Simulation summary

Compound; Space group; Method; Volume per atom [A^3/atom]; observed
UIr2; Fd-3m; PBEsol+D3(BJ); 16.6; volume 17.64 Å³/atom (diffraction)